1. Mo₂NbReS₈, 2D form: HSE06 hybrid DFT ionization energy 6.02 eV
2. 3C-SiC in F-43m: PW91 (remark: doubtful: it includes the strain energy of another functional's geometry) energy relative to the R3m structure -642.3 meV/atom
3. orthorhombic zinc silicon nitride in #33, at a pressure of 10 GPa: r2SCAN meta-GGA lattice constant a 5.161 Å, lattice constant b 6.167 Å, lattice constant c 4.959 Å, density 5.112 g/cm³, mean distance to the nearest neighbour 1.790 Å, shortest distance from Zn to its first shell of neighbours 1.997 Å; vs expt.: ZnSiN2 (Pna21): a = 5.246, b = 6.28, c = 5.022 Å (powder XRD, on the paper's own axes)
4. Cu₃GeSe₄, 2D form, in the unit cell of Sn₃GeSe₄: DFT (PBE) mean distance to the nearest neighbour 2.517 Å, height between the outermost atoms 0.454 Å, mean distance from the Cu site to its 4 nearest neighbours 2.532 Å
5. ordered HfS₀.₅Se₁.₅ in #156: PBE+D3(BJ) (remark: doubtful: the gap is so narrow that the bands may be inverted) mean electron effective mass 0.44 m_e
6. Ba₄Bi₃ in #220, ε_biax = +1.5% in the (111) plane: r2SCAN meta-GGA volume 44.0 Å³/atom; vs expt.: unstrained Ba4Bi3 (I-43d): volume 41.94 Å³/atom (diffraction)
7. Be3CS in P3m1, -3.6% biaxial strain in the (0001) plane, other dimensions held: PBE+D2 calculated smallest direct gap 1.825 eV
8. RuO₂ (ruthenium oxide) in #205: DFT (PBE) (remark: doubtful: it includes the strain energy of another functional's geometry) formation energy -0.95 eV/atom; vs expt.: RuO2 (P42/mnm): formation enthalpy -305 kJ/mol, or -1.054 eV/atom